Fe2MnNi [Fm-3m], lattice parameters set to Fe2MnPt values
functional: r2SCAN
net magnetization: 2.65 μ_B/atom

Cd2WVN4 [P-6m2], lattice parameters set to Cd2WMoN4 values
functional: AM05
net magnetization: 0.06 μ_B/atom

Ce3Pt4Ge2Si2 [Immm]
functional: HSE06
remark: doubtful: the cells may be in different spin or electronic states, so their differences needn't come from the stated change
net magnetization: 0.31 μ_B/atom

NiAs-type chromium(II) sulfide [P63/mmc], lattice parameters set to TiS values
functional: HSE06
net magnetization: 1.95 μ_B/atom

GdAgIn [P-62m]
functional: rMS-RPBEl
net magnetization: 2.43 μ_B/atom

SrFeAlSe4 [P4/nbm], at p = 1 GPa
functional: WC
net magnetization: 0.65 μ_B/atom

Cr2HgN [Pmmn]
functional: OFR2
net magnetization: 0.59 μ_B/atom

MnRhAs [P-62m], up-up-down magnetic order
functional: LDA
net magnetization: 0.33 μ_B/atom

VPtAl [P63/mmc], antiferromagnetic order between adjacent (0001) planes
functional: optPBE-vdW
remark: doubtful
net magnetization: 0.00 μ_B/atom

Co3Ga [Pm-3m]
functional: r2SCAN
net magnetization: 1.14 μ_B/atom

H4MnAs3NS6 [R3], (0001)-plane biaxial strain: +1.5%
functional: r2SCAN
net magnetization: 0.33 μ_B/atom

Mn6SSeTe4 [P3m1]
functional: MS0
net magnetization: 2.50 μ_B/atom

C4H10Br2CuN10 [P-1], at p = 8 GPa
functional: HSEsol
net magnetization: 0.04 μ_B/atom

PrIrSi [P4/nmm]
functional: HSE06
net magnetization: 0.75 μ_B/atom

NiCr2S4 [Fd-3m], lattice parameters set to NiRh2S4 values
functional: PBEsol
remark: doubtful
net magnetization: 0.60 μ_B/atom

MnCoNbSi2 [I-4m2], lattice parameters set to MnCoZrSi2 values
functional: LDA
net magnetization: 0.00 μ_B/atom

Sc4TiCd5 [P4/mmm], (110)-plane biaxial strain: -1%
functional: HSE06
net magnetization: 0.14 μ_B/atom

Cs2UI6 [P-3m1]
functional: r2SCAN
net magnetization: 0.22 μ_B/atom

Zr3V2Se10 [C2/m]
functional: rev-vdW-DF2
net magnetization: 0.15 μ_B/atom

Sc3RhCo2 [I4/mmm], I4/mmm atomic arrangement with 67% mixed pairs
functional: rMS-RPBEl
net magnetization: 0.12 μ_B/atom

ordered Mg0.5Zn0.5VO3 [Amm2], parallel spin alignment
functional: r2SCAN
net magnetization: 0.20 μ_B/atom

Cr2NiCu [P4/mmm]
functional: SCAN+rVV10
net magnetization: 0.00 μ_B/atom

Heusler FeCo2Ge [Fm-3m]
functional: EV93
net magnetization: 1.44 μ_B/atom
measured: saturation moment per atom 1.43 μB (L2_1)

Fe4Co3Ni [I4/mmm], lattice parameters set to Fe4Ir3Ni values
functional: SOGGA11
net magnetization: 1.97 μ_B/atom

Co2Pt2Cu [Imm2]
functional: r2SCAN
net magnetization: 0.88 μ_B/atom

Li2YbGdF8 [I-4]
functional: PBEsol
remark: 4f moments left out
net magnetization: 0.58 μ_B/atom

L10 NiPt [P4/mmm], under +3% shear between [001] and [100]
functional: r²SCAN+SOC
net magnetization: 0.60 μ_B/atom
measured: unstrained Ni0.5Pt0.5 (alloy, Fm-3m): saturation moment per atom 0.22 μB (average moment per atom)

Ca4RuO6 [R-3c], -2.4% uniaxial strain along [0001]
functional: HSE06
net magnetization: 0.18 μ_B/atom

Co2FeNi3 [P4/mmm]
functional: r2SCAN
net magnetization: 1.44 μ_B/atom

Sr2UNiO6 [Fm-3m]
functional: HSE06
net magnetization: 0.20 μ_B/atom

Mn2CoIn [F-43m], (001)-plane biaxial strain: +3.6%
functional: PBEsol
remark: doubtful
net magnetization: 0.39 μ_B/atom
measured: unstrained Mn2CoIn (F-43m): saturation moment per atom 0.475 μB (polycrystal, 5 K, SQUID)

MnPd [P4/mmm], under uniaxial strain of -0.75% in the [001] direction
functional: PBEsol
net magnetization: 0.00 μ_B/atom